DFT results

1. MgAl (space group Fd-3m, No. 227): PET-OMat-S (machine-learned potential) mean atomic volume 19.5 Å³ per atom
2. zinc-blende aluminium arsenide (space group F-43m, No. 216), P = 3 GPa: DFT (LDA) mean atomic volume 21.6 Å³ per atom; vs expt.: AlAs (F-43m) at ambient pressure: volume 22.67 Å³/atom (diffraction)
3. face-centered cubic elemental rhodium: DFT-PBEsol mean atomic volume 13.5 Å³ per atom; vs expt.: volume 13.75 Å³/atom (diffraction)
4. IrPt (space group P4/mmm, No. 123): DFT-PBE mean atomic volume 15.0 Å³ per atom